Simulation summary

| compound | symmetry | case | experiment | functional | result |
|---|---|---|---|---|---|
| trigonal ZnMoB4C16N16 | P-3m1, No. 164 | - | - | r2SCAN+rVV10 | formation energy from the elements 0.21 eV atom⁻¹ |
| stannite-type Ag2ZnSnS4 | - | - | - | r2SCAN+rVV10, averaged at 300 K | average hole effective mass 0.86 m_0 |
| rhombohedral CdGaSbS | R3m, No. 160 | - | - | r²SCAN | formation energy from the elements -0.51 eV atom⁻¹ |
| orthorhombic ordered GeSe0.5S0.5 | Pmc21, No. 26 | - | - | HSE06+D3 | formation energy from the elements -0.28 eV atom⁻¹ |
| trigonal PbSb2O6 | P-31m, No. 162 | - | band gap 3.54 eV (powder, UV-vis diffuse reflectance) | HSE | theoretical band gap 3.47 eV |
| Sr8Pd23PtO32 | I-4m2 | - | - | r²SCAN | G-modulus 71 GPa; Young's modulus of elasticity 186 GPa |
| orthorhombic RbMgAuS2 | Cmme, No. 67 | - | - | r²SCAN | net spin moment 0.00 Bohr magnetons per atom |
| β-LiAl | - | (331) facet | - | r²SCAN | surface formation energy 0.79 J/m² |
| orthorhombic Pb23MgO24 | Amm2, No. 38 | (102) facet | - | r2SCAN+rVV10 | surface formation energy 0.39 J/m² |
| marcasite-type RuP2 | - | - | volume 14.42 Å³/atom (diffraction) | r²SCAN | volume per atom 14.6 Å^3/atom |
| U2ScNi9 | R3m | - | - | r²SCAN | volume per atom 13.4 Å^3/atom |
| ferroelectric perovskite CdTiO3 | Pna21, No. 33 | (010) facet | - | r2SCAN+rVV10 | ionization energy 6.77 eV |